Calculated properties

| Compound | Space group | Method | Atomic volume [Å3/atom] | lab value |
|---|---|---|---|---|
| orthorhombic Pb₄V₂O₄(Se₂O₅)(SeO₃)₄ | Fdd2, #43 | B3LYP | 17.0 | volume 15.07 Å³/atom (296 K, diffraction) |
| Cu4O3 | I41/amd | PBE | 12.4 | volume 12.09 Å³/atom (diffraction) |
| cotunnite-type stannous chloride | Pnma, #62 | vdW-DF3-opt2 | 25.7 | volume 26.49 Å³/atom (diffraction) |
| orthorhombic KV₂O₄(IO₃)₃ | Ima2, #46 | PBEsol | 14.5 | volume 15.30 Å³/atom (293 K, diffraction) |
| Ca4LaO(BO3)3 | Cm | SCAN | 12.8 | volume 13.01 Å³/atom (diffraction) |
| AlV4S8 | F-43m | rVV10 | 17.6 | - |
| vacancy-ordered double perovskite Cs2SnBr6 | Fm-3m | AM05 | 38.7 | - |
| CsCl-type ScCu | - | PET-OMat (a learned potential that was trained on PBE), at its own relaxed structure and not DFT's | 17.2 | volume 17.26 Å³/atom (diffraction) |